At the SevenNet-l3i5 (machine-learned potential) level, rhombohedral GeZrN2 (R-3m) (remark: without LO-TO splitting) shows a maximum zone-center phonon frequency (no LO-TO splitting) of 476 1/cm.
According to r2SCAN, hcp Ag (remark: without LO-TO splitting) has a maximum zone-center phonon frequency (no LO-TO splitting) of 161 1/cm.
At the GFN1-xTB (tight binding) level, monoclinic HfGeSi4N8 (Pm) (remark: without LO-TO splitting) shows a maximum zone-center phonon frequency (no LO-TO splitting) of 984 1/cm.
At the PET-OMat-S (machine-learned potential) level, monoclinic Y3Sc2AlN6 (P2/m) (remark: without LO-TO splitting) shows a maximum zone-center phonon frequency (no LO-TO splitting) of 640 1/cm.
According to MEAM (force field), monoclinic Fe2Ni5 (C2/m) (remark: without LO-TO splitting) has a maximum zone-center phonon frequency (no LO-TO splitting) of 294 1/cm.
At the PET-OMat-S (machine-learned potential) level, GaAlNP (P3m1) (at 1.5 GPa) (remark: without LO-TO splitting) shows a maximum zone-center phonon frequency (no LO-TO splitting) of 683 1/cm.
At the SevenNet-l3i5 (machine-learned potential) level, orthorhombic SnTi2O6 (C222) (remark: without LO-TO splitting) shows a maximum zone-center phonon frequency (no LO-TO splitting) of 944 1/cm.
According to PET-MAD-S 1.6 (machine-learned potential), trigonal Ga3NPAs (P3m1) (remark: without LO-TO splitting) has a maximum zone-center phonon frequency (no LO-TO splitting) of 588 1/cm.
At the Stillinger-Weber (force field) level, ZnSe (remark: without LO-TO splitting) shows a maximum zone-center phonon frequency (no LO-TO splitting) of 338 1/cm. Experiment gives it a highest zone-centre phonon of 205 cm⁻¹ (zinc blende, powder, 300 K, Raman scattering).
According to SevenNet-0 (machine-learned potential), orthorhombic ZrTaSi4 (Pmma) (remark: without LO-TO splitting) has a maximum zone-center phonon frequency (no LO-TO splitting) of 420 1/cm.
According to PBE, M'-YTaO4 (P2/c) (-0.8% biaxial strain in the (001) plane) (remark: without LO-TO splitting) has a maximum zone-center phonon frequency (no LO-TO splitting) of 794 1/cm. Experimentally, unstrained YTaO4 (M' (modified monoclinic), P2/c) has a highest zone-centre phonon of 818 cm⁻¹ (powder, Raman-active modes only, Raman spectroscopy).
At the PBE level, cubic Sc3TiN4 (Pm-3m) (remark: without LO-TO splitting) shows a maximum zone-center phonon frequency (no LO-TO splitting) of 557 1/cm.
At the PBE+D3(BJ) level, Sb2Se2Te (R3m) (remark: without LO-TO splitting) shows a maximum zone-center phonon frequency (no LO-TO splitting) of 191 1/cm.
According to MACE-MPA-0 (machine-learned potential), Ti3NiPd2Ge3 (Amm2) (remark: without LO-TO splitting) has a maximum zone-center phonon frequency (no LO-TO splitting) of 255 1/cm.
At the PBEsol level, orthorhombic ordered Mg0.5Zn0.5O (Pmmn) (remark: without LO-TO splitting) shows a maximum zone-center phonon frequency (no LO-TO splitting) of 527 1/cm.
According to PET-OMAD-S (machine-learned potential), cubic Ga3Li (Pm-3m) (remark: without LO-TO splitting) has a maximum zone-center phonon frequency (no LO-TO splitting) of 328 1/cm.
According to PET-OMAD-S (machine-learned potential), Hf2SiC (P4/mmm) (remark: without LO-TO splitting) has a maximum zone-center phonon frequency (no LO-TO splitting) of 452 1/cm.
According to PET-MAD-S 1.6 (machine-learned potential), rhombohedral ordered AlP0.5Sb0.5 (R3m) ((0001) plane strained biaxially by +1.6%, remaining dimensions unchanged) (remark: without LO-TO splitting) has a maximum zone-center phonon frequency (no LO-TO splitting) of 395 1/cm.
According to SevenNet-0 (machine-learned potential), monoclinic TiSe2O6 (P2_1/c) ((100) in-plane biaxial strain of -3%) (remark: without LO-TO splitting) has a maximum zone-center phonon frequency (no LO-TO splitting) of 855 1/cm.
At the PET-MAD-S 1.6 (machine-learned potential) level, trigonal GaAlNAs (P3m1) (same cell size and shape as GaAlNP) (remark: without LO-TO splitting) shows a maximum zone-center phonon frequency (no LO-TO splitting) of 600 1/cm.
At the PBE level, CsCl-type YCu (remark: without LO-TO splitting) shows a maximum zone-center phonon frequency (no LO-TO splitting) of 139 1/cm.
At the PET-OMAD-S (machine-learned potential) level, AuZr2 (I4/mmm) (on the lattice of CuZr2) (remark: without LO-TO splitting) shows a maximum zone-center phonon frequency (no LO-TO splitting) of 239 1/cm.
According to PBEsol, zinc-blende InP (F-43m) (+2% biaxial strain in the (001) plane, other dimensions held) (remark: without LO-TO splitting) has a maximum zone-center phonon frequency (no LO-TO splitting) of 284 1/cm. In the lab, InP (F-43m) shows a highest zone-centre phonon of 304 cm⁻¹ (at room temperature, by Raman scattering, on a single crystal).
At the PBEsol level, orthorhombic AlGaB2N4 (Amm2) (under uniaxial strain of -1% in the [001] direction) (remark: without LO-TO splitting) shows a maximum zone-center phonon frequency (no LO-TO splitting) of 942 1/cm.
According to PBE+D3(BJ), trigonal ZrTe2 (P-3m1) ((0001) plane strained biaxially by +1.5%, remaining dimensions unchanged) (remark: without LO-TO splitting) has a maximum zone-center phonon frequency (no LO-TO splitting) of 218 1/cm.
According to PET-OMat-S (machine-learned potential), rhombohedral Hg7Se2Te5 (R3m) (remark: without LO-TO splitting) has a maximum zone-center phonon frequency (no LO-TO splitting) of 151 1/cm.
According to PET-OMat-S (machine-learned potential), tetragonal MgMnO2 (P4/mmm) (remark: not the ground state; without LO-TO splitting) has a maximum zone-center phonon frequency (no LO-TO splitting) of 672 1/cm.
According to PET-MAD-S 1.6 (machine-learned potential), trigonal Ga3NPSb (P3m1) (remark: without LO-TO splitting) has a maximum zone-center phonon frequency (no LO-TO splitting) of 618 1/cm.
At the PET-OMAD-S+D3(BJ) (machine-learned potential) level, rhombohedral ordered AlP0.5As0.5 (R3m) (remark: without LO-TO splitting) shows a maximum zone-center phonon frequency (no LO-TO splitting) of 427 1/cm.
According to SevenNet-0 (machine-learned potential), Y4ZnN4O (P-43m) (remark: without LO-TO splitting) has a maximum zone-center phonon frequency (no LO-TO splitting) of 609 1/cm.
According to LDA, tetragonal ordered Sc0.5In0.5N (P4/mmm) (+3.6% axial strain along [110] at fixed cross-section) (remark: without LO-TO splitting) has a maximum zone-center phonon frequency (no LO-TO splitting) of 516 1/cm.
According to PBEsol, orthorhombic InGaAlSb3 (Imm2) (under uniaxial strain of +1% in the [001] direction) (remark: without LO-TO splitting) has a maximum zone-center phonon frequency (no LO-TO splitting) of 315 1/cm.